Simulation summary

TiNi2In (space group Fm-3m) | LAK | density of states within about 0.2 eV of the Fermi energy 0.847 states/eV per atom | average electron speed at the Fermi level 3.064 10⁵ m/s
GaCuRhCa2 (space group Imm2) | GAM | density of states within about 0.2 eV of the Fermi energy 0.566 states/eV per atom
Sc2InYTe2 (space group P4mm), +1.6% biaxial strain in the (001) plane | HISS+SOC | density of states within about 0.2 eV of the Fermi energy 0.490 states/eV per atom | E_strained − E_unstrained 3.429 meV/atom | average in-plane stress (σxx + σyy)/2 (tensile > 0) 1.407 GPa
YMn2O6 (space group P-31m) | BEEF-vdW | density of states within about 0.2 eV of the Fermi energy 0.562 states/eV per atom | spin polarisation near the Fermi level 100 % | maximum spin magnetic moment on a single atom 2.491 Bohr magnetons
GaCuRhTi (space group F-43m), -1.2% biaxial strain in the (111) plane | PBEsol | density of states within about 0.2 eV of the Fermi energy 0.799 states/eV per atom | average electron speed at the Fermi level 2.796 10⁵ m/s | E_strained − E_unstrained 3.855 meV/atom | average in-plane stress (σxx + σyy)/2 (tensile > 0) -3.746 GPa
SnGe4C (space group P3m1) | HSE06 | density of states within about 0.2 eV of the Fermi energy 0.116 states/eV per atom
Rh3W (space group Pm-3m) | LDA | density of states within about 0.2 eV of the Fermi energy 0.729 states/eV per atom | average electron speed at the Fermi level 3.956 10⁵ m/s | G_Hill 182.5 GPa | Young's modulus (Voigt–Reuss–Hill average) 463.9 GPa | C11 527.3 GPa | C12 243.2 GPa
Cu4Ti3 (space group I4/mmm), -1% biaxial strain in the (001) plane | PBEsol | density of states within about 0.2 eV of the Fermi energy 0.528 states/eV per atom | spin polarisation near the Fermi level 2.09 % | maximum spin magnetic moment on a single atom 0.265 Bohr magnetons | E_strained − E_unstrained 1.870 meV/atom | average in-plane stress (σxx + σyy)/2 (tensile > 0) -2.141 GPa; vs measured: unstrained Cu4Ti3 (I4/mmm): ordered moment = 0.17 μB (single crystal, for Ti, 5 K, single-crystal neutron diffraction)
AlSnMg6 (space group P4/mmm), on the lattice of Mg6GaAl | M06-SX (remark: doubtful: the k-mesh, or the interpolation on it, may be too coarse) | density of states within about 0.2 eV of the Fermi energy 0.306 states/eV per atom
Al5Ni4Rh (space group P4/mmm) | vdW-DF3-opt2 | density of states within about 0.2 eV of the Fermi energy 0.383 states/eV per atom
Cu2Ni (space group I4/mmm), on the lattice of PdCu2 | optB88-vdW | density of states within about 0.2 eV of the Fermi energy 0.560 states/eV per atom | average electron speed at the Fermi level 4.283 10⁵ m/s
Pd3PtGeSi3 (space group P4mm) | vdW-DF3-opt2 | density of states within about 0.2 eV of the Fermi energy 0.345 states/eV per atom